Simulation summary

| crystal | space group | system | method | remark | result | experiment |
|---|---|---|---|---|---|---|
| RuCu3Al8 | C222 | (010)-plane biaxial strain: +2.4% | r²SCAN | - | unit-cell parameter a 5.019 Å; lattice parameter b 8.220 Å; c-axis length 8.748 Å; calculated density 4.671 g/cm^3; nearest-neighbor distance averaged over all atoms 2.536 Å; shortest Cu–neighbor distance in the first coordination shell 2.509 Å | - |
| C26H8Br2F14N2O4 | P-1 | at 1 GPa | HSE06+D3 | - | unit-cell parameter a 5.253 Å; lattice parameter b 10.80 Å; c-axis length 11.11 Å; calculated density 2.286 g/cm^3; nearest-neighbor distance averaged over all atoms 1.286 Å; shortest Br–neighbor distance in the first coordination shell 1.880 Å | - |
| pyrite-type PdSe2 | - | at p = 15 GPa | r²SCAN | - | unit-cell parameter a 5.988 Å; calculated density 8.178 g/cm^3; nearest-neighbor distance averaged over all atoms 2.421 Å; shortest Pd–neighbor distance in the first coordination shell 2.503 Å; maximum distance from Pd to its first-shell neighbors 2.503 Å; relative volume variation -11.47 % | PdSe2 (distorted pyrite-type orthorhombic, Pbca) at ambient pressure: density = 6.77 g/cm³ |
| Ga4Al4P5As3 | P3m1 | - | r²SCAN | - | unit-cell parameter a 3.907 Å; c-axis length 25.75 Å; calculated density 3.739 g/cm^3; nearest-neighbor distance averaged over all atoms 2.391 Å | - |
| PbTi3O7 | P2_1/m | - | r²SCAN | - | unit-cell parameter a 6.611 Å; lattice parameter b 3.814 Å; c-axis length 10.77 Å; calculated density 5.718 g/cm^3; nearest-neighbor distance averaged over all atoms 1.913 Å; angle between the a and c axes of the conventional cell 98.19 deg | density = 5790 kg/m³ (monoclinic) |
| WNiRu3 | Cm | - | r²SCAN | - | unit-cell parameter a 8.413 Å; lattice parameter b 3.770 Å; c-axis length 5.966 Å; calculated density 13.43 g/cm^3; nearest-neighbor distance averaged over all atoms 2.597 Å; angle between the a and c axes of the conventional cell 134.5 deg | - |
| Cd2Zn2Se3Te | P3m1 | - | GGA-PBEsol | - | unit-cell parameter a 4.186 Å; c-axis length 13.96 Å; calculated density 5.646 g/cm^3; nearest-neighbor distance averaged over all atoms 2.546 Å | - |
| IrCo6Ni5 | Cmmm | - | r²SCAN | - | unit-cell parameter a 3.564 Å; lattice parameter b 10.28 Å; c-axis length 7.233 Å; calculated density 10.52 g/cm^3; nearest-neighbor distance averaged over all atoms 2.449 Å | - |
| MgSn5O6 | P4mm | at 3 GPa | rev-vdW-DF2 | - | unit-cell parameter a 3.838 Å; c-axis length 13.28 Å; calculated density 6.059 g/cm^3; nearest-neighbor distance averaged over all atoms 2.165 Å; shortest Sn–neighbor distance in the first coordination shell 2.217 Å; maximum distance from Sn to its first-shell neighbors 2.253 Å | - |
| Li3VO4 | P2/c | - | HSE | - | unit-cell parameter a 5.002 Å; lattice parameter b 5.809 Å; c-axis length 4.882 Å; calculated density 3.359 g/cm^3; nearest-neighbor distance averaged over all atoms 1.857 Å; angle between the a and c axes of the conventional cell 108.9 deg | - |
| InSiTe3 | P-31m | - | HSE06+D3 | - | unit-cell parameter a 7.050 Å; c-axis length 7.293 Å; calculated density 5.561 g/cm^3; nearest-neighbor distance averaged over all atoms 2.561 Å; shortest Te–neighbor distance in the first coordination shell 2.501 Å; maximum distance from Te to its first-shell neighbors 2.501 Å | - |
| Ce2Ir3PdSi4 | P-4m2 | at p = 10 GPa | GGA-PBEsol | - | unit-cell parameter a 4.046 Å; c-axis length 9.772 Å; calculated density 11.17 g/cm^3; nearest-neighbor distance averaged over all atoms 2.503 Å; shortest Si–neighbor distance in the first coordination shell 2.327 Å; maximum distance from Si to its first-shell neighbors 2.413 Å | - |
| ScNi2Pt2Au | Imm2 | (001)-plane biaxial strain: +2.4% | r²SCAN | - | unit-cell parameter a 4.980 Å; lattice parameter b 5.419 Å; c-axis length 6.798 Å; calculated density 13.57 g/cm^3; nearest-neighbor distance averaged over all atoms 2.592 Å; shortest Sc–neighbor distance in the first coordination shell 2.840 Å | - |
| H2Ca2O3 | P-3m1 | -1.6% uniaxial strain along [11-20] | r2SCAN+rVV10 | - | unit-cell parameter a 3.472 Å; c-axis length 7.886 Å; calculated density 2.653 g/cm^3; nearest-neighbor distance averaged over all atoms 1.560 Å; shortest Ca–neighbor distance in the first coordination shell 2.324 Å; maximum distance from Ca to its first-shell neighbors 2.447 Å | - |
| PdSiS | Pca21 | - | r²SCAN | - | unit-cell parameter a 5.803 Å; lattice parameter b 5.931 Å; c-axis length 5.735 Å; calculated density 5.605 g/cm^3; nearest-neighbor distance averaged over all atoms 2.250 Å | - |
| In2Ga3P4As | R3m | - | r²SCAN | - | unit-cell parameter a 4.005 Å; c-axis length 49.44 Å; calculated density 4.625 g/cm^3; nearest-neighbor distance averaged over all atoms 2.428 Å | - |
| KC2N2I | C2/m | -1% uniaxial strain along [010] | r²SCAN | - | unit-cell parameter a 7.371 Å; lattice parameter b 4.484 Å; c-axis length 9.059 Å; calculated density 2.422 g/cm^3; nearest-neighbor distance averaged over all atoms 1.633 Å; shortest K–neighbor distance in the first coordination shell 2.847 Å | - |
| montroydite (HgO) | - | - | HSE06+D3 | - | unit-cell parameter a 6.651 Å; lattice parameter b 5.715 Å; c-axis length 3.625 Å; calculated density 10.44 g/cm^3; nearest-neighbor distance averaged over all atoms 2.029 Å | a = 6.612, b = 5.52, c = 3.521 Å (on the paper's own axes), density = 11.23 g/cm³ (montroydite, 298 K) |
| Ga4NAs3 | Cm | - | r²SCAN | - | unit-cell parameter a 12.59 Å; lattice parameter b 3.819 Å; c-axis length 6.608 Å; calculated density 5.507 g/cm^3; nearest-neighbor distance averaged over all atoms 2.208 Å; angle between the a and c axes of the conventional cell 100.6 deg | - |
| UNBr | P4/nmm | - | rVV10 | - | unit-cell parameter a 3.887 Å; c-axis length 8.444 Å; calculated density 8.641 g/cm^3; nearest-neighbor distance averaged over all atoms 2.603 Å | a = 3.944, c = 7.95 Å (PbFCl type) |
| brookite (TiO2) | - | (001)-plane biaxial strain: +0.75% | r²SCAN | - | unit-cell parameter a 5.189 Å; lattice parameter b 9.264 Å; c-axis length 5.418 Å; calculated density 4.074 g/cm^3; nearest-neighbor distance averaged over all atoms 1.896 Å; shortest Ti–neighbor distance in the first coordination shell 1.876 Å | TiO2 (oP24, Pbca): a = 9.19 Å (on the paper's own axes); unstrained TiO2 (brookite, Pbca): density = 4170 kg/m³, or 4.17 g/cm³ |
| SrPtCl6 | R-3m | - | r2SCAN+D3(BJ) | doubtful | unit-cell parameter a 9.689 Å | - |
| Ni2AuSn4 | R-3m | at p = 16 GPa | r²SCAN | - | unit-cell parameter a 4.074 Å; c-axis length 25.66 Å; calculated density 10.66 g/cm^3; nearest-neighbor distance averaged over all atoms 2.540 Å; shortest Ni–neighbor distance in the first coordination shell 2.502 Å; maximum distance from Ni to its first-shell neighbors 2.608 Å | Ni2AuSn4 (R-3m) at ambient pressure: a = 4.226 Å (diffraction) |
| ScCoZn | Imma | (100)-plane biaxial strain: +1% | r²SCAN | - | unit-cell parameter a 4.962 Å; lattice parameter b 5.220 Å; c-axis length 6.837 Å; calculated density 6.349 g/cm^3; nearest-neighbor distance averaged over all atoms 2.592 Å; shortest Co–neighbor distance in the first coordination shell 2.483 Å | - |
| PtPdNi6Si4 | Pm | - | r²SCAN | - | unit-cell parameter a 5.353 Å; lattice parameter b 3.717 Å; c-axis length 7.084 Å; calculated density 9.026 g/cm^3; nearest-neighbor distance averaged over all atoms 2.286 Å; angle between the a and c axes of the conventional cell 90.48 deg | - |
| Sn4CSi3 | Amm2 | (001)-plane biaxial strain: -0.5% | r²SCAN | - | unit-cell parameter a 4.050 Å; lattice parameter b 8.187 Å; c-axis length 11.65 Å; calculated density 4.909 g/cm^3; nearest-neighbor distance averaged over all atoms 2.318 Å; shortest C–neighbor distance in the first coordination shell 2.245 Å | - |
| IrN2 | P2_1/c | (100)-plane biaxial strain: -0.75% | HSE | - | unit-cell parameter a 4.825 Å; lattice parameter b 4.849 Å; c-axis length 4.821 Å; calculated density 13.61 g/cm^3; nearest-neighbor distance averaged over all atoms 1.613 Å; shortest Ir–neighbor distance in the first coordination shell 2.021 Å | - |
| CsAgBr2 | P4/nmm | - | GGA-PBEsol | - | unit-cell parameter a 5.198 Å; c-axis length 10.13 Å; calculated density 4.860 g/cm^3; nearest-neighbor distance averaged over all atoms 2.889 Å | - |
| GaAl2As3 | P3m1 | (0001)-plane biaxial strain: +1.2% | HSE | - | unit-cell parameter a 4.061 Å; c-axis length 19.55 Å; calculated density 4.146 g/cm^3; nearest-neighbor distance averaged over all atoms 2.460 Å; shortest Al–neighbor distance in the first coordination shell 2.457 Å; maximum distance from Al to its first-shell neighbors 2.476 Å | - |
| C5H4N2Se2 | P2_1/m | (010)-plane biaxial strain: +1% | r2SCAN+D3(BJ) | - | unit-cell parameter a 6.876 Å; lattice parameter b 5.605 Å; c-axis length 8.283 Å; calculated density 2.666 g/cm^3; nearest-neighbor distance averaged over all atoms 1.259 Å; shortest H–neighbor distance in the first coordination shell 1.025 Å | - |
| Nb3Ru4In | R-3m | -1.5% biaxial strain in the (0001) plane | r²SCAN | - | unit-cell parameter a 4.404 Å; c-axis length 22.34 Å; calculated density 10.59 g/cm^3; nearest-neighbor distance averaged over all atoms 2.688 Å; shortest Nb–neighbor distance in the first coordination shell 2.675 Å; maximum distance from Nb to its first-shell neighbors 3.160 Å | - |
| Ca2Al3Ga5 | C222 | - | r²SCAN | - | unit-cell parameter a 6.032 Å; lattice parameter b 10.88 Å; c-axis length 6.023 Å; calculated density 4.281 g/cm^3; nearest-neighbor distance averaged over all atoms 2.673 Å | - |